Computed values

- Na2S3Zr (space group C2/m): rev-vdW-DF2 theoretical density 3.10 g/cm³
- CaRhP (space group I41md): r²SCAN formation energy from the elements -1.12 eV/atom
- Ba4NaO12Sb3 (space group Im-3m): HSE06 magnetic moment per atom 0.00 μ_B/atom
- NiO6PrTe (space group C2): r²SCAN (remark: 4f moments left out) largest local moment 1.62 μB, spontaneous magnetization 0.00 T, E(lowest non-FM order) − E(FM) -2 meV per magnetic atom
- Cr2CuMnO6 (space group P1): r²SCAN formation energy ΔE_cp relative to the most competing phases 27 meV/atom
- CdFeMo2O8 (space group I-4): r2SCAN+U formation energy ΔE_cp relative to the most competing phases 42 meV/atom
- SmZn3 (space group Cmcm): GGA-PBE (remark: 4f levels left out) calculated band gap E_g 0.00 eV
- lithium triborate (space group P1): HSE06 average volume per atom 8.1 A^3/atom; vs experimental value: LiB3O5 (Pna21): volume = 9.02 Å³/atom (148 K, diffraction)
- CaNi2Sn (space group R-3m): r²SCAN theoretical density 6.56 g/cm³, formation energy ΔE_cp relative to the most competing phases 91 meV/atom, crystal binding energy relative to isolated atoms 3.95 eV/atom, Fermi-level density of states 0.41 per eV per atom
- Ir3Lu (space group Pm-3m): GGA-PBE modulus of rigidity 103.5 GPa, modulus of elasticity in tension 269 GPa
- Mn2FeCrO6 (space group R3): r²SCAN average volume per atom 9.7 A^3/atom
- AlMn2Rh4Si (space group R-3m): r²SCAN theoretical density 8.98 g/cm³, formation energy ΔE_cp relative to the most competing phases -27 meV/atom, crystal binding energy relative to isolated atoms 5.39 eV/atom, Fermi-level density of states 0.14 per eV per atom
- Cl3FeOZn (space group P-4m2), double counting: following, kelvin: 600: PBEsol+DMFT at 600 K magnetic-ion share of the DMFT DOS at the gap edge where that share is smaller (0 if gapless or if a wide band sets the gap) 32 %
- Cl2CsF (space group P4/mmm): r2SCAN+rVV10 formation energy from the elements -1.62 eV/atom
- CdSb2O6 (space group P63/mcm): r²SCAN theoretical density 6.34 g/cm³, formation energy ΔE_cp relative to the most competing phases 30 meV/atom, crystal binding energy relative to isolated atoms 4.09 eV/atom
- La4Cu4O9 (space group R3m): r²SCAN (remark: the magnetic order is undecided) largest local moment 0.42 μB, spontaneous magnetization 0.08 T, E(lowest non-FM order) − E(FM) 0.0 meV per magnetic atom
- Fe3Mn3Si2 (space group Im-3m): GGA-PBE formation energy from the elements -0.24 eV/atom
- Mg3Au (space group P213): r²SCAN formation energy from the elements -0.34 eV/atom
- BaHgPb (space group P63/mmc): GGA-PBEsol formation energy from the elements -0.53 eV/atom
- AcSI (space group P4/nmm): r²SCAN magnetic moment per atom 0.00 μ_B/atom
- Co2CuBe3 (space group P-3m1): r²SCAN calculated band gap E_g 0.00 eV
- Rh4Ir (space group P-3m1): r²SCAN average volume per atom 13.8 A^3/atom
- Be2H6Mg (space group Ibam), compare: mixture: RPBE V_0 (RPBE) 10.74 A^3/atom, formation energy computed using the RPBE functional -0.043 eV/atom
- CaMnSn (space group P4/nmm): r²SCAN largest local moment 4.13 μB, spontaneous magnetization 0.00 T, E(lowest non-FM order) − E(FM) -219 meV per magnetic atom
- NaScSe2 (space group R-3m): r²SCAN formation energy from the elements -1.85 eV/atom
- pyrargyrite silver thioantimonite: r²SCAN magnetic moment per atom 0.00 μ_B/atom
- La2CrOsO6 (space group P21/c): r²SCAN largest local moment 2.35 μB, spontaneous magnetization 0.19 T, E(lowest non-FM order) − E(FM) -28 meV per magnetic atom
- Be2Hf3Ni4Si2 (space group Immm): r²SCAN average volume per atom 13.2 A^3/atom
- spinel magnesium scandium sulfide, nonmagnetic calculation: GGA-PBE theoretical density 2.63 g/cm³, crystal binding energy relative to isolated atoms 4.94 eV/atom
- manganese pyroarsenate (space group P-31m): r2SCAN+U formation energy from the elements -1.70 eV/atom
- Cl6RuTc (space group P-31m): r2SCAN+rVV10 calculated minimum vertical gap between the valence and conduction bands 0.56 eV
- Be2Al2O5 (space group Cmc21): r²SCAN average volume per atom 9.4 A^3/atom